stannite CuInSe4Zn2, (102) facet
functional: the study of adsorption in HSE06+D4 (starting from r2SCAN's structures)
O adsorption energy (HSE06+D4): 2.36 eV
S adsorption energy (HSE06+D4): 0.65 eV
difference in adsorption energies ΔE_ads(O) − ΔE_ads(S) from D4-corrected HSE06: 1.715 eV

HfTaC (F-43m)
functional: r²SCAN
ρ: 13.75 g/cm3
energy above the lowest-energy combination of other phases: 142 meV per atom
E_coh: 7.92 eV per atom
DOS at the Fermi level: 0.55 per eV per atom

Ru3Ta (P-6m2), (20-21) facet
functional: r²SCAN
specific surface energy: 2.66 J/m2

La2O9SiTi2 (C2/m)
functional: r²SCAN
net magnetic moment μ: 0.00 Bohr magnetons per atom

DyHg2Sn (P4/mmm)
functional: r²SCAN
ΔE_f: -0.46 eV per atom

GaNi2Y2 (Immm)
functional: r²SCAN
lowest E_f (antisite pair): 0.80 eV

Ag2GeIn2Se6 (Cc)
functional: r²SCAN
bulk elastic modulus: 32 GPa

Mn4Si2Y (Cmmm)
functional: r²SCAN
net magnetic moment μ: 0.00 Bohr magnetons per atom

NaNb4O32P8Rb3 (P1), no spin
functional: HSE06
ΔE_f: -2.50 eV per atom

O3ScSm (Pnma)
functional: DD-r2SCANH
remark: 4f levels left out
theoretical E_gap: 7.13 eV
experiment: O3ScSm (Pnma): optical gap 5.55 eV (from extrapolating the direct absorption edge, at an unstated temperature, by spectroscopic ellipsometry, on a film)

GeNi6Si (P4/mmm)
functional: r²SCAN
mean atomic volume: 10.7 A^3/atom

nickeline (AsNi)
functional: r²SCAN
ρ: 7.88 g/cm3
energy above the lowest-energy combination of other phases: 7 meV per atom
E_coh: 4.04 eV per atom
DOS at the Fermi level: 0.46 per eV per atom
experiment: density 7.57 g/cm³ (niccolite, 273 K)

La2MgTiO6 (P21/c), (010) surface
functional: r²SCAN
remark: with the H2O and NH3 split
cation-site adsorption energy of H2O relative to that of NH3: -0.80 eV

Gd5O12Y3 (I2_12_12_1), ion: O, by: vacancy, directions: 3
functional: a search for hops corrected in HSE06 (with a learned potential, which alone relaxed some or all structures)
remark: here with no correction for the supercell's size
E_m(V_O) for 3D percolation (HSE06): 0.90 eV

Er2FeSi2 (C2/m)
functional: r²SCAN
shear modulus G: 72 GPa
modulus of elasticity in tension: 175 GPa

TbRhSb (Pnma), neutral Sb vacancy, Sb-rich
functional: r2SCAN+rVV10
formation energy E_f: 3.84 eV